At the vdW-DF2 level, a (0001) slab of Ga<sub>2</sub>Mn<sub>2</sub>Sn (ca. 15 Å thick, in the ordered crystal's own setting) shows a net magnetization of 0.92 μB/atom.
At the PET-OMat-S (machine-learned potential) level, MnTi<sub>2</sub>V<sub>2</sub> (I4/mmm) shows a volume of 14.1 Å³ per atom.
At the rVV10 level, AsCuO<sub>2</sub> (P-1) shows a volume of 14.7 Å³ per atom.
At the HSE level, GePtTe (P2<sub>1</sub>3) shows a calculated smallest direct gap of 0.872 eV.
At the GGA-PBEsol level, PrAl2Si2 (P-3m1) shows a density of electronic states g(E) within roughly 0.2 eV on either side of the Fermi level of 1.406 states/eV per atom, a spin polarisation near the Fermi level of 81.49 % and a maximum local spin moment of 2.093 Bohr magnetons.
According to OFR2, FeGaRhZr (F-43m) has a calculated electronic band gap of 0.00 eV.
At the DFT-LDA level, the (010) surface of In2GaSb3 (Imm2) (20.3 Å film) (remark: doubtful: it includes the strain energy of another functional's geometry) shows a surface energy σ of 0.58 J/m2.
At the r2SCAN+SOC level, SbTi<sub>5</sub> (Cmmm) shows a density of electronic states g(E) within roughly 0.2 eV on either side of the Fermi level of 1.074 states/eV per atom.
At the HSE level, Fe at the Zn position in hexagonal TeZn (P6<sub>3</sub>mc) (25% Fe-doped) (remark: doubtful: the run may have ended in a false, metastable or unconverged electronic or spin state) shows a calculated max. energy gap near E<sub>F</sub> of 0.312 eV, a calculated energy gap between occupied and unoccupied states of 0.000 eV and a total spin magnetic moment of the cell of 3.998 Bohr magnetons. Experimentally, TeZn (P63mc) has a band gap of 2.3 eV (nanostructure, micro-photoluminescence of single nanowires at room temperature).
According to PBEsol+SOC, AlFeMn (P4/nmm) has a net magnetization of 0.62 μB/atom.
At the r²SCAN level, the (11-20) Na<sub>2</sub>O<sub>6</sub>TeTi surface (R-3) (5.4 Å thick film) shows an EA of 3.45 eV.
At the r²SCAN level, the (101) AgCu<sub>5</sub>Pt<sub>4</sub> surface (P4/mmm) (5.4 Å thick film) shows a density of electronic states g(E) within roughly 0.2 eV on either side of the Fermi level of 0.773 states/eV per atom.
According to GGA-PBEsol, the (0001) Br<sub>6</sub>Cs<sub>2</sub>Ta surface (P-3m1) (12.5 Å thick film) has a surface energy σ of 0.04 J/m2.
At the GGA-PBEsol level, the (100) surface of KGeF3 (P21/m) (13.5 Å film) shows a surface energy σ of 0.15 J/m2.
According to HSE, HfTiNiSi3 (Amm2) (remark: doubtful: it includes the strain energy of another functional's geometry) has a ΔH<sub>f</sub> of -0.50 eV atom⁻¹.
According to MACE-MPA-0 (machine-learned potential), AcOBr (P4/nmm) has a volume of 23.3 Å³ per atom. Experimentally, it has a volume of 22.62 Å³/atom (diffraction).
At the DFT-LDA level, Cd at the Bi position in BiInO<sub>3</sub> (Pnma) (substitution level 1/8) (remark: doubtful) shows a total spin magnetic moment of the cell of 0.000 Bohr magnetons and a maximum local spin moment of 0.000 Bohr magnetons.
According to HSE, Cd substituting for Ni in V3Ni (Pm-3n) (1 in 8) has a density of electronic states g(E) within roughly 0.4 eV on either side of the Fermi level of 0.884 states/eV per atom.
At the PET-MAD-S 1.6 (machine-learned potential) level, Se<sub>4</sub>TiZr<sub>3</sub> (Fdd2) shows a highest Gamma-point phonon wavenumber of the calculated cell of 244.5 cm⁻¹.
According to GGA-PBEsol, Pb substituting for Bi (8-fold site) in Bi3O4Br (P4/mmm) (1 in 12) has a calculated max. energy gap near E<sub>F</sub> of 0.492 eV and a calculated energy gap between occupied and unoccupied states of 0.138 eV.
At the HSE level, a neutral Sb-on-Rh antisite in VRhSb (F-43m) (24-atom cell) shows a density of electronic states g(E) within roughly 0.4 eV on either side of the Fermi level of 0.262 states/eV per atom, a spin polarisation near the Fermi level of 32.88 %, a total spin magnetic moment of the cell of 14.46 Bohr magnetons and a maximum local spin moment of 1.985 Bohr magnetons.
According to rVV10, V substituting for Pt in PtSSe (R-3m) (1 in 8) has a ΔE<sub>sub</sub> of -0.65 eV.
According to MACE-MPA-0 (machine-learned potential), Pb substituting for Ag (site 2 of 3) in Ag2Cu (P-3m1) (1 in 24) has a ΔE<sub>sub</sub> of 0.54 eV.
At the GGA-PBEsol level, the (010) Ga<sub>3</sub>InPSb<sub>3</sub> surface (P1) (10.7 Å thick film) shows an EA of 4.16 eV.